Computed values

SCAN run on RbZn2BO3F2 (space group R32) finished: volume = 16 Å³/atom
GFN1-xTB (tight binding) run on WMoS3Se (space group P3m1), +1% biaxial strain in the (0001) plane finished: volume = 18 Å³/atom
PBEsol run on SnSi2CO8 (space group P-4m2) finished: volume = 17 Å³/atom
SCAN run on YPd2Si2 (space group I4/mmm) finished: volume = 17 Å³/atom
PBEsol run on SnHf3O8 (space group P3m1) finished: volume = 30 Å³/atom
MACE-MPA-0 (machine-learned potential) run on Ag2TaNbO6 (space group R3), +4.5% biaxial strain in the (0001) plane finished: volume = 13 Å³/atom
PBEsol run on InGaSe2 (space group P4/mmm), +3% biaxial strain in the (001) plane finished: volume = 23 Å³/atom
PET-OMat-S (machine-learned potential) run on W2MoSi6 (space group C222), -2.4% biaxial strain in the (100) plane finished: volume = 13 Å³/atom
rev-vdW-DF2 run on In2ClI (space group Amm2) finished: volume = 34 Å³/atom
PET-OMat-S (machine-learned potential) run on BaFe2PAs (space group I4mm) finished: volume = 19 Å³/atom
PBE run on GeSi8C (space group Imm2) finished: volume = 18 Å³/atom
PET-OMat-S (machine-learned potential) run on MoCo2B4 (space group Immm), -3% uniaxial strain along [001] finished: volume = 8 Å³/atom; vs experiment: unstrained MoCo2B4 (Immm): volume = 8.34 Å³/atom (diffraction)